DFT results

[MACE-MPA-0 (machine-learned potential)] Cd2CaAs2 (P-3m1, no. 164), +3% biaxial strain in the (0001) plane, other dimensions held (remark: without LO-TO splitting): highest optical phonon frequency at Γ = 148 cm^-1
[PET-OMAD-S (machine-learned potential)] IrO2 (P42/mnm), -2% uniaxial strain along [001] (remark: without LO-TO splitting): highest optical phonon frequency at Γ = 776 cm^-1 [measured: unstrained IrO2 (rutile, P42/mnm): highest zone-centre phonon = 752 cm⁻¹ (Raman scattering)]
[rigid-ion Morse (force field)] SnTi2Ba3O9 (Pmm2, no. 25) (remark: doubtful; without LO-TO splitting): highest optical phonon frequency at Γ = 705 cm^-1
[DFT (LDA)] magnesium arsenide (Mg3As2) (Pn-3m, no. 224), +0.8% biaxial strain in the (001) plane (remark: without LO-TO splitting): highest optical phonon frequency at Γ = 367 cm^-1
[MACE-MPA-0 (machine-learned potential)] AlRhTi (P3m1, no. 156) (remark: without LO-TO splitting): highest optical phonon frequency at Γ = 274 cm^-1
[SevenNet-l3i5 (machine-learned potential)] PbCd2S3 (Cmmm) (remark: without LO-TO splitting): highest optical phonon frequency at Γ = 289 cm^-1
[PET-OMat-S+D3(BJ) (machine-learned potential)] arsenic triselenide (As2Se3) (C2/m, no. 12), +1% biaxial strain in the (100) plane (remark: without LO-TO splitting): highest optical phonon frequency at Γ = 243 cm^-1
[DFT-PBE] GaInCu2O4 (P-3m1, no. 164), +1.2% biaxial strain in the (0001) plane (remark: without LO-TO splitting): highest optical phonon frequency at Γ = 687 cm^-1
[PET-MAD-S 1.6 (machine-learned potential)] Mg6S2Se3Te (P3m1, no. 156) (remark: without LO-TO splitting): highest optical phonon frequency at Γ = 391 cm^-1
[PET-OMAD-S (machine-learned potential)] Li2IrCd (F-43m), on the lattice of Li2IrGa (remark: without LO-TO splitting): highest optical phonon frequency at Γ = 447 cm^-1
[MACE-MPA-0 (machine-learned potential)] cubic diamond (carbon), -1% uniaxial strain along [001] (remark: without LO-TO splitting): highest optical phonon frequency at Γ = 1178 cm^-1 [measured: unstrained C (diamond, Fd-3m): highest zone-centre phonon = 1332 cm⁻¹ (single crystal, Raman)]
[SevenNet-0 (machine-learned potential)] Hf2SiN4 (R3m, no. 160) (remark: doubtful: it relaxed to a cell whose proportions differ from the given one's by over 8%; without LO-TO splitting): highest optical phonon frequency at Γ = 855 cm^-1
[PET-OMat-S (machine-learned potential)] BeHgS2 (P3m1, no. 156) (remark: without LO-TO splitting): highest optical phonon frequency at Γ = 580 cm^-1
[DFT (LDA)] boron antimonide (BSb) (P63/mmc, no. 194) (remark: without LO-TO splitting): highest optical phonon frequency at Γ = 732 cm^-1
[DFT-PBE] Ru4GeSi3 (R3) (remark: without LO-TO splitting): highest optical phonon frequency at Γ = 424 cm^-1
[PET-OMat-S (machine-learned potential)] WTaS4, sheet (remark: without LO-TO splitting): highest optical phonon frequency at Γ = 396 cm^-1